When zinc-blende AlAs (space group F-43m) (+3% uniaxial strain along [001]) is calculated with GW (G0W0 from PBE), the calculated VBM–CBM gap is 1.9 eV. Experimentally, unstrained AlAs (zincblende, F-43m) has a band gap of 2.13 eV (300 K, indirect).
When the Al-Ag compound AlAg (space group P4/nmm, No. 129) is calculated with r2SCAN, the volume per atom is 17 Å³ per atom. In the lab, AlAg (R-3m) shows a volume of 17.18 Å³/atom (diffraction).
When lithium scandium sulfide (LiScS₂) (space group R3̄m, No. 166) is calculated with WC, the calculated VBM–CBM gap is 1.3 eV.
When the Cu-Al compound CuAl (space group P3m1, No. 156) is calculated with PBEsol, the resistivity ρ at 300 K is 8 micro-ohm cm. As measured, CuAl (body-centered orthorhombic) has a resistivity of 11.4 μΩ cm.
We ran r2SCAN on strontium gallium tin hydride (SrGaSnH) (space group P3m1, No. 156) (under uniaxial strain of +4.5% in the [0001] direction, other dimensions fixed) and found that its nearest-neighbor distance averaged over all atoms is 2.190 angstrom, its d_min(Sr–first shell) is 2.602 angstrom and its maximum distance from Sr to its first-shell neighbors is 2.602 angstrom.
When zinc-blende InP (space group F4̄3m, No. 216) is calculated with PBE0, the calculated VBM–CBM gap is 2.2 eV. Experiment gives it a band gap of 1.34 eV (zincblende, 300 K, direct).
When L12 ScAl3 (space group Pm-3m) (-3% biaxial strain in the (110) plane) is calculated with LDA, the volume per atom is 16 Å³ per atom.
We ran LAK on wurtzite AlSb and found that its CBM effective mass is 0.17 m_e. When AlSb (zincblende, F-43m) is measured, the electron mass is 0.29 m_e (conductivity).
We ran PET-OMat-S (machine-learned potential) on rock-salt PbSe (space group Fm-3m) and found that its volume per atom is 30 Å³ per atom. In experiments on it, the volume is 28.67 Å³/atom (298 K, diffraction).
We ran revTPSS on copper iodide (CuI) (space group Cmcm, No. 63) and found that its ΔEf is 0.1 eV atom⁻¹. Measurements on CuI (F-43m) find a formation enthalpy of -16.4 kcal/mol (298 K).
We ran PBEsol on zinc-blende GaP (space group F-43m) (-2.25% biaxial strain in the (001) plane) (remark: without LO-TO splitting) and found that its maximum zone-center phonon frequency (no LO-TO splitting) is 369 1/cm. As measured, unstrained GaP (zinc blende, F-43m) has a highest zone-centre phonon of 367 cm⁻¹ (Raman spectroscopy).
We ran PBEsol on HSE06 bands + SOC on wurtzite BeO (space group P63mc) and found that its one-third of the trace of the electron mobility tensor at room temperature is 460.8 cm²/(V s), its electron mobility in the ab plane at room temperature is 463.2 cm²/(V s) and its electron mobility μe in the c direction at room temperature is 455.9 cm²/(V s).